At the DFT-r2SCAN level, LaSiBO5 (No. 152) shows a clamped-ion permittivity ε_∞ computed with the r2SCAN functional of 3.29.

At the r2SCANh level, BGGSe (BaGa2GeSe6) (No. 1) shows an E_f of -1.02 eV atom⁻¹.

According to vdW-DF-cx, PbSbO2I (No. 107) (no spin) has a calculated density of 7.73 g/cc.

At the DFT-r2SCAN level, Li2EuYO4 (No. 4) shows a cell volume per atom of 13.4 Å³ per atom.

At the DFT-HSE06 level, Tl2PdCl4F2 (I4/mmm) shows a calculated smallest direct gap of 1.72 eV.

According to DFT-r2SCAN, Ba2AlMoO6 (No. 225) has a net spin moment of 0.10 μB/atom.

According to DFT-r2SCAN, ZnFeCrO4 (No. 115) has a calculated density of 5.38 g/cc, an energy relative to competing phases of 12 meV/atom and an atomization energy per atom of 4.96 eV atom⁻¹.

According to r2SCAN+D4, P2S2Br4 (No. 1) has a cell volume per atom of 32.0 Å³ per atom.

At the DFT-HSE06 level, LiScPN3 (No. 9) shows a cell volume per atom of 11.0 Å³ per atom.

According to DFT-PBE, Na4SiS4 (P-43m) has a cell volume per atom of 22.1 Å³ per atom.

According to r2SCAN+rVV10, BaNi2Ge2 (Pnma) has a net spin moment of 0.00 μB/atom.

At the DFT-PBE level, Na7LiTe (P4/nmm) shows a net spin moment of 0.00 μB/atom.

According to DFT-r2SCAN, RbNb2O4 (No. 25) has a calculated E_gap of 0.00 eV.

At the DFT-PBE level, rock-salt CaS (Fm-3m) shows a cell volume per atom of 23.3 Å³ per atom. Measurements on it find a volume of 23.03 Å³/atom (diffraction).

According to DFT (LDA), Mg5Ir2Pt (No. 141) has a TD-DFT reflectivity R at λ = 58.4 nm of 4.9 %, a TD-DFT reflectivity R at λ = 30.4 nm of 0.39 %, a TD-DFT optical penetration depth δ_p at λ = 58.4 nm of 15.0 nm and a TD-DFT optical penetration depth δ_p at λ = 30.4 nm of 23.6 nm.

At the r2SCAN+rVV10 level, Tl2GeTe4 (No. 23) shows a calculated density of 6.71 g/cc, an energy relative to competing phases of 71 meV/atom and an atomization energy per atom of 2.83 eV atom⁻¹.

According to DFT-r2SCAN, triclinic copper tungstate has a calculated density of 7.74 g/cc, an energy relative to competing phases of 4 meV/atom and an atomization energy per atom of 5.67 eV atom⁻¹. Measurements on it find a density of 7.5 g/cm³ (298 K).

At the r2SCANh level, SbB2O4F (No. 31) shows a calculated E_gap of 5.29 eV.

At the HSE06+D3 level, arsenolite (arsenic trioxide) (No. 227) shows a calculated smallest direct gap of 5.49 eV, a calculated density of 4.06 g/cc and an energy relative to competing phases of 7 meV/atom. In experiments on it, the band gap is 4.0 eV (senarmontite type) and the density is 3.865 g/cm³ (cubic).

At the DFT-r2SCAN level, SrPbMoO5 (No. 12) shows a cell volume per atom of 17.1 Å³ per atom.

According to DFT-HSE06, KCaP (No. 216) has a calculated E_gap of 2.26 eV.

According to r2SCAN+rVV10, Tl3PS3 (R3m) has a net spin moment of 0.00 μB/atom.

At the DFT-r2SCAN level, CoPt2 (Immm) shows a net spin moment of 0.92 μB/atom.

At the DFT-r2SCAN level, potassium germanyl phosphate (KGeO(PO4)) (No. 33) shows a clamped-ion permittivity ε_∞ computed with the r2SCAN functional of 2.80.